PW91 run on HfVS₂Se₂, ultrathin sheet finished: DOS near EF (about ±0.2 eV) = 0.464 states/eV per atom, spin polarisation in the vicinity of the Fermi level = 70.99 %, largest single-site spin moment (m_max) = 1.066 μB
DFT (PBE) run on AlAgB₄C₄ (P2/m, monoclinic), +0.5% strain applied along the [001] axis finished: volume per atom = 9.7 Å³ per atom
r2SCAN meta-GGA run on MoNb (Cmmm, orthorhombic), pressurized to 4 GPa finished: DOS near EF (about ±0.2 eV) = 0.597 states/eV per atom, avg. Fermi velocity vF = 7.879 10⁵ m/s
optB88-vdW run on NiRu₃Si₈ (Cmmm, orthorhombic), pressurized to 5 GPa finished: DOS near EF (about ±0.4 eV) = 0.414 states/eV per atom
MACE-MPA-0 (machine-learned potential) run on HgNiF₃ (Pm3̄m, cubic) finished: volume per atom = 13.5 Å³ per atom
DFT (PBEsol) run on InAlSb2 (R3m) finished: calculated min. direct gap = 0.400 eV
r2SCAN meta-GGA run on Ge (Cmcm, orthorhombic) finished: softest optical mode frequency at q = 0 (negative if unstable) = 32.93 1/cm
MACE-MPA-0 (machine-learned potential) run on MoZrN₂ (P4/mmm, tetragonal), same cell size and shape as ZrHfN₂ finished: c44 = 61.54 GPa, Poisson's ratio (Hill) = 0.317, longitudinal acoustic velocity (polycrystalline average) = 6.421 km/s, transverse elastic wave velocity in the polycrystal = 3.323 km/s, Debye temperature (elastic) = 484.5 K
EAM (force field) run on CuAl₂ (P3̄m1, trigonal) finished: volume per atom = 13.8 Å³ per atom; vs lab value: CuAl2 (I4/mcm): volume 14.96 Å³/atom (diffraction)
DFT (PBE) run on Al2AsSb (P-4m2) finished: c33 = 88.51 GPa, c44 = 42.29 GPa, Poisson's ratio (Hill) = 0.255, Vickers hardness HV from an empirical formula = 5.067 GPa, longitudinal acoustic velocity (polycrystalline average) = 5.117 km/s, transverse elastic wave velocity in the polycrystal = 2.934 km/s
MACE-MPA-0+D3(BJ) (machine-learned potential) run on Ba₂SeI₂ (Ibam, orthorhombic) finished: softest optical mode frequency at q = 0 (negative if unstable) = -26.89 1/cm
PET-OMat-S+D3(BJ) (machine-learned potential) run on Hg₅S₂Se₂Te (R3m, rhombohedral) finished: volume per atom = 29.1 Å³ per atom